orthorhombic O3PdSr (#62) by r²SCAN+rVV10 => V/N 12.2 Å³/atom
orthorhombic HoO3Ta (#46) by r²SCAN => V/N 12.4 Å³/atom
orthorhombic AlBrTe (#61) by HSE06+D3 => V/N 31.2 Å³/atom
tetragonal Ga2Pt (#140) by r²SCAN => V/N 16.4 Å³/atom [measured: Ga2Pt (Fm-3m): volume 17.21 Å³/atom (diffraction)]
In2SnTe3 (Immm) by r²SCAN => V/N 31.0 Å³/atom
monoclinic HfO6Te2 (#4) by r²SCAN+rVV10 => V/N 15.3 Å³/atom
hexagonal ordered Hf1.5Zr0.5NbAl (#187) by r²SCAN => V/N 19.5 Å³/atom
clausthalite (PbSe) by r²SCAN+rVV10 => V/N 28.9 Å³/atom [measured: volume 28.45 Å³/atom (120 K, diffraction)]
orthorhombic F5NaO2W (#42) by r²SCAN+U+rVV10 => V/N 16.1 Å³/atom
triclinic ordered Zr0.5Ti0.5Ta2O4N2 (#2) by r²SCANh => V/N 10.6 Å³/atom
hexagonal STh (#194) by r²SCAN => V/N 23.9 Å³/atom [measured: STh (Fm-3m): volume 22.80 Å³/atom (diffraction)]
tetragonal BC2Sc2 (#139) by r²SCAN => V/N 11.8 Å³/atom
hexagonal CoNi3 (#194) by OFR2 => V/N 10.4 Å³/atom
monoclinic ordered TlLaGe0.5Si0.5O4 (#4) by r²SCAN => V/N 14.9 Å³/atom
triclinic Br3HgIn2Se2 (#2) by r²SCAN+rVV10 => V/N 32.0 Å³/atom
monoclinic Ag2Cs2GaRbS4 (#14) by r²SCAN+rVV10 => V/N 31.4 Å³/atom